First-principles data

We ran HSEsol on Fe$_{2}$Ga$_{3}$ (P$\bar{3}$m1) and found that its magnetic moment per atom is 0.96 μ_B/atom. We ran DFT (PBEsol) on a thin (110)-oriented layer of Hf$_{3}$MoRu$_{2}$ (thickness ≈ 11 Å, Co substituted for the outermost Ru) and found that its work function Φ is 4.18 eV. We ran r2SCAN meta-GGA on W replacing Mo (W$_{Mo}$) in HfMoSi (P31m) (on 1 of 9 sublattice sites) and found that its substitutional energy is 0.34 eV. When the (1 0 0) facet of CuNiO$_{2}$ (C2/m) (d$_{slab}$ = 4.8 Å) is calculated with TASK (remark: doubtful), the work function Φ is 4.19 eV. We ran PET-OMAD-S (machine-learned potential) on the (001) surface of Cs2Hg3Ge2S8 (P-1) (8.5 Å film) and found that its surface energy is 0.30 J m⁻². When Ti$_{4}$Mn$_{2}$Rh$_{4}$Au$_{2}$Al$_{3}$Ga (Fmm2) is calculated with DFT (PBEsol), the average DOS within approximately ±0.4 eV of the Fermi level is 0.456 states/eV per atom and the energy relative to the composition-weighted average of Ti$_{2}$MnRh$_{2}$AuGa$_{2}$ and Ti$_{2}$MnRh$_{2}$AuAl$_{2}$ in their P$\bar{4}$m2 forms is -0.105 meV atom⁻¹. We ran HSE06 hybrid DFT on a neutral Mo-on-Nb antisite (site 2 of 3) in Nb3W3Mo (Cm) (28-atom cell, from the pure elements) (remark: doubtful: it includes the strain energy of another functional's geometry) and found that its defect formation enthalpy ΔH$_{f}$ is -0.11 eV. When FeRh$_{2}$Al$_{3}$ (P4/mmm) is calculated with DFT-LDA (remark: doubtful: it includes the strain energy of another functional's geometry), the heat of formation is -0.91 eV per atom. We ran PET-MAD-S 1.6 (machine-learned potential) on the (1 1 0) facet of WPt$_{4}$ (I4/m) (d$_{slab}$ = 8.8 Å) and found that its surface energy is 2.34 J m⁻². When Zr2Cu2Zn (P4/mbm) is calculated with HSE06 hybrid DFT, the average DOS within approximately ±0.4 eV of the Fermi level is 0.647 states/eV per atom. We ran DFT-LDA on S replacing P (S$_{P}$) (5-fold site) in Ca$_{2}$Ni$_{4}$ZnP$_{3}$ (C222) (on 1 of 9 sublattice sites) and found that its average DOS within approximately ±0.4 eV of the Fermi level is 0.544 states/eV per atom. When Cd$_{3}$Zn$_{2}$Se$_{5}$ (Cm) is calculated with GAM, the average volume per atom is 28.7 Å^3/atom. When the (11$\bar{2}$0) facet of Fe$_{3}$Co$_{2}$Ni$_{2}$ (R3m) (d$_{slab}$ = 3.7 Å) is calculated with PET-OMat-S (machine-learned potential), the surface energy is 2.35 J m⁻². When the (11-20) surface of Ag3Al (P-6m2) (4.3 Å film) is calculated with r2SCAN meta-GGA, the mean nearest-neighbor separation is 2.696 Å, the slab thickness d between the centres of the outermost atoms is 2.871 Å and the separation of the closest pair of atoms is 2.648 Å. When Zr replacing Y (Zr$_{Y}$) in ThSi2-type YSi$_{2}$ (I4$_{1}$/amd) (on 1 of 10 sublattice sites) is calculated with r2SCAN+SOC, the average DOS within approximately ±0.4 eV of the Fermi level is 0.406 states/eV per atom. We ran HSE06 hybrid DFT on MgCd$_{2}$Hf$_{3}$N$_{6}$ (P31m) and found that its average volume per atom is 13.2 Å^3/atom. We ran PET-OMAD-S (machine-learned potential) on Li2CuSbS4 (Pc) and found that its bulk modulus is 39 GPa. We ran r2SCAN meta-GGA on MgZnAg$_{4}$Si$_{2}$S$_{8}$ (Amm2) and found that its strong-absorption edge at α = 10 × 10⁴ cm⁻¹ is 3.416 eV, its reflectance (589 nm) is 19.75 %, its refractive index at a wavelength of 589 nm is 2.596, its extinction coefficient at 589 nm is 0.089, its refractive index at a wavelength of 193 nm is 2.329 and its extinction coefficient at 193 nm is 1.397. We ran DFT (PBEsol) on Ge2Bi2Te5 (P1) and found that its unit cell dimension a is 7.450 Å, its lattice parameter b is 7.460 Å and its unit cell dimension c is 11.31 Å. We ran r2SCAN meta-GGA on the (1 1 0) facet of CoNiCu (P4mm) (d$_{slab}$ = 6.9 Å) and found that its average DOS within approximately ±0.2 eV of the Fermi level is 0.821 states/eV per atom, its electron spin polarization in an energy window around E$_{F}$ is -69.08 % and its maximum local spin moment is 2.087 Bohr magnetons. We ran r2SCAN meta-GGA on a thin (11$\bar{2}$0)-oriented layer of PdAuSnSb (thickness ≈ 8 Å, Si substituted for the outermost Sn) and found that its work function Φ is 4.68 eV. When the (1 0 0) facet of YbFe$_{2}$Ge$_{2}$ (I4/mmm) (d$_{slab}$ = 7.7 Å) is calculated with HISS, the computed VBM–CBM gap is 0.00 eV. Experiment gives bulk YbFe2Ge2 (I4/mmm) a band gap of 0 eV (a metal, no gap). When Si substituting for Sn in SnGe9 (I-4m2) (1 in 5) is calculated with PET-OMat-S (machine-learned potential), the substitutional energy is -0.14 eV. When an isolated sheet of Ga$_{2}$SnI$_{6}$ (R3) (2-layer stack) is calculated with HISS, the computed minimum direct energy gap is 3.180 eV. We ran GAM on a neutral Ni vacancy (site 3 of 3) in Zr2PdNi3In2 (P-4m2) (32-atom cell) and found that its average DOS within approximately ±0.4 eV of the Fermi level is 0.721 states/eV per atom. We ran DFT (PBEsol) on AgSnCl$_{3}$ (R$\bar{3}$) and found that its elastic Debye temperature θ$_{D}$ is 109.0 K. When Ca$_{2}$Pt$_{2}$SiGe (P2$_{1}$) is calculated with r2SCAN+D3(BJ)+SOC, the average DOS within approximately ±0.4 eV of the Fermi level is 0.256 states/eV per atom and the energy relative to the composition-weighted average of CaPtSi and CaPtGe in their P213 forms is -3.833 meV atom⁻¹. When the (100) surface of Si4C3Ge (Pmn21) (8.0 Å film) is calculated with DFT (PBEsol), the conduction band minimum below the vacuum level is 4.61 eV. When La$_{4}$SbSe$_{2}$S (Imma) is calculated with PET-OMat-S (machine-learned potential), the heat of formation is -1.83 eV per atom. When the (010) surface of Ca2ScOsO6 (P21/c) (8.4 Å film) is calculated with HISS (remark: not the ground state), the magnetic moment per atom is 0.30 μ_B/atom. We ran DFT (PBEsol) on TaNbW$_{4}$ (P$\bar{1}$) and found that its bulk modulus is 279 GPa. When Zn substituting for Fe in edgarite (Nb3FeS6) (P6322) (1 in 4) is calculated with r2SCAN meta-GGA (remark: doubtful: the run may have ended in a false, metastable or unconverged electronic or spin state), the substitutional energy is -0.56 eV.